Simulation summary

| compound | symmetry | theory | bulk modulus [GPa] | observed |
|---|---|---|---|---|
| SnCuPt2 | I4/mmm, tetragonal | r2SCAN | 196 | - |
| InCdSbTe | R3m, rhombohedral | r2SCAN | 42 | - |
| FePO4·H2O | C2/c, monoclinic | r2SCAN+U | 74 | - |
| Zr5Ga2N3 | R-3m, rhombohedral | r2SCAN | 170 | - |
| ScAlSi | Cmcm | r2SCAN | 104 | - |
| HfTa3N6 | P21/m | r2SCAN | 300 | - |
| TiCa6O8 | Fm-3m, cubic | r2SCAN | 115 | - |
| ordered Hg0.5Cd0.5Te | I-42d, tetragonal | r2SCAN | 40 | - |
| Ba3Bi4 | Fdd2 | r2SCAN+rVV10 | 28 | - |
| HfPt2Si | Cmcm, orthorhombic | PBEsol | 226 | - |
| Ga3Sr4Ge | Pmm2, orthorhombic | r2SCAN+rVV10 | 36 | - |
| chalcopyrite-type ZnGeP2 | - | r2SCAN | 84 | bulk modulus = 79 GPa (energy-dispersive x-ray diffraction in a diamond anvil cell) |
| AgSnTe2 | R-3m | r2SCAN+rVV10 | 60 | - |
| FeEr2Si2 | C2/m, monoclinic | r2SCAN | 100 | - |
| ZrMn7Li16Te8O48 | R3, rhombohedral | r2SCAN+U | 152 | - |
| Tl2Li2GeTe4 | Fmm2, orthorhombic | r2SCAN+rVV10 | 25 | - |